Simulation summary

At the PBE+D3(BJ) level, ordered ZnTe0.75S0.25 (No. 215) shows a calculated band gap of 1.07 eV.
At the PBE level, ordered MgS0.5Te0.5 (No. 156) shows a calculated band gap of 1.64 eV.
According to TPSS, Fe1 Mn1 Ni1 Pt1 (No. 47) (uniaxial ε_[100] = +3%, ε_⊥ = 0) has a calculated band gap of 0.00 eV.
In experiments on PbS0.5Se0.5 (alloy, Fm-3m), the band gap is 0.33 eV (300 K). At the LDA level, ordered PbS0.5Se0.5 (No. 160) shows a calculated band gap of 0.58 eV.
At the PBE level, I1 Mn2 P1 (No. 166) (lattice parameters set to Mn2PBr values) shows a calculated band gap of 0.00 eV.
At the GW (G₀W₀@PBE) level, cubic BaCl2 (No. 225) shows a calculated band gap of 7.80 eV.
At the revPBE level, LaPtNiSi2 (I4mm) shows a calculated band gap of 0.00 eV.
At the GW (G₀W₀@PBE) level, I2 Li4 Se2 Sr1 (No. 123) shows a calculated band gap of 3.85 eV.